DFT results

Compound  Symmetry  Case  Functional  Remark  Result  experiment
2H β-GaSe  -  atomically thin sheet, 1L  PBE+D3(BJ)  -  cleavage energy 0.30 J/m2  -
WMo₃Se₆Te₂  P3m1  I on the Te site (I_Te) (site 1 of 2), 1 out of 6  MACE-MPA-0+D3(BJ) (machine-learned potential)  -  substitutional energy 0.42 eV  -
Na₂AuSn  F-43m  neutral antisite Au on the Na sublattice (Au_Na) (next to 4 Na and 4 Sn), pure-element reservoirs, 32-atom supercell  WC  doubtful: it includes the strain energy of another functional's geometry  defect formation energy -0.06 eV  -
rhombohedral Bi  R-3m  (0001) surface, 15.5 Å film  DFT (PBEsol)  -  electron work function 4.12 eV  Bi (R-3m): work function = 4.4 eV (average over several experimental determinations)
TiOBr  Pmmn  atomically thin sheet, 1L  DFT-LDA  -  electron work function 5.08 eV  -
Hf₃Zr₂N₅(010) surface  Immm  9.0 Å thick  DFT (PBEsol)  -  electron work function 2.20 eV  -
B2 CsH(110) surface  -  16.3 Å thick  DFT (PBE)  -  conduction band minimum below the vacuum level 0.77 eV  -
ZrMoN₂  P-6m2  -  DFT (PBEsol)  -  electronic density of states near the Fermi level (within about 0.4 eV) 0.426 states/eV per atom  -
Pt₂GeSi(100) surface  Pmma  9.9 Å thick  DFT-LDA  -  calculated band gap 0.00 eV  -
Ti2NbCN2  Immm  Mo substituting for Ti, 25% Mo  TPSS  -  electronic density of states near the Fermi level (within about 0.4 eV) 0.390 states/eV per atom  -
CaGeSi  R3m  -  MACE-MPA-0 (machine-learned potential)  -  V/N 22.7 Å3/atom  -
VSiC₂  P3m1  P on the C site (P_C) (next to 1 Si and 3 V), with 5.56% phosphorus  DFT (PBE)  -  unit cell dimension a 3.129 Å; unit-cell parameter c 5.372 Å; average bond length at the dopant site (4 nearest neighbors) 2.284 Å; atomic volume change ΔΩ/Ω0 2.238 %  -
Ca₃GaAl₂Sb(100) surface  Imm2  10.8 Å thick  r2SCAN+D3(BJ)-ATM  doubtful: it includes the strain energy of another functional's geometry  specific surface energy 0.91 J/m2  -
LiAlO₂(001) surface  P4₁2₁2  4.7 Å thick  DFT (PBE)  -  E_vac − E_VBM 6.06 eV  -
LuPtIn  P-62m  -  r2SCAN meta-GGA  -  mass per unit volume 12.88 g/cm^3; nearest-neighbor distance averaged over all atoms 2.842 Å; unit cell dimension a 7.574 Å; unit-cell parameter c 3.775 Å; mean In–neighbor distance (4 nearest neighbors) 2.787 Å  -
Mn₂Cu₃(100) surface  C2/m  7.3 Å thick  PET-OMat-S (machine-learned potential)  -  specific surface energy 1.78 J/m2  -
W₂S₃Se  R3m  neutral missing W atom (V_W) (next to 6 S), pure-element reservoirs, 24-atom supercell  optB88-vdW  doubtful: it includes the strain energy of another functional's geometry  defect formation energy 5.85 eV  -
Ga₂AlN₃  P3m1  -  r2SCAN meta-GGA  -  calculated widest DOS gap near the Fermi level EF 2.920 eV; calculated E_LUMO − E_HOMO 2.920 eV  Ga2AlN3 (alloy, P63mc): band gap = 4.09 eV (film, photoluminescence peak)
In₄GaBi₅  I-4m2  -  PET-OMat-S (machine-learned potential)  -  V/N 39.0 Å3/atom  -
GeSiO₄  Cmmm  neutral missing O atom (V_O) (next to 2 Ge and 1 Si), calculated in a cell of 24 atoms  PBE0  -  calculated widest DOS gap near the Fermi level EF 4.033 eV; calculated E_LUMO − E_HOMO 4.033 eV  -
GaAl₂N₃(11-20) surface  P3m1  9.4 Å thick  HSE06@PBE  -  calculated minimum direct band gap 3.519 eV  GaAl2N3 (alloy, P63mc): band gap = 4.87 eV (film, optical transmittance and reflectance)
InAlPAs(11-20) surface  P3m1  4.1 Å thick  DFT (PBE)  -  E_vac − E_VBM 5.57 eV  -
Pb₂SeS  -  atomically thin sheet  DFT (PBE)  doubtful: the cell and its end members may not have kept one structure  E_mix (reference: PbSe and PbS sheets of the same type) 9.506 meV/atom  -
4H-ZnS(11-20) surface  P6₃mc  5.7 Å thick  DFT (PBE)  -  conduction band minimum below the vacuum level 3.13 eV  ZnS (cubic, F-43m): electron affinity = 3.9 eV (298 K)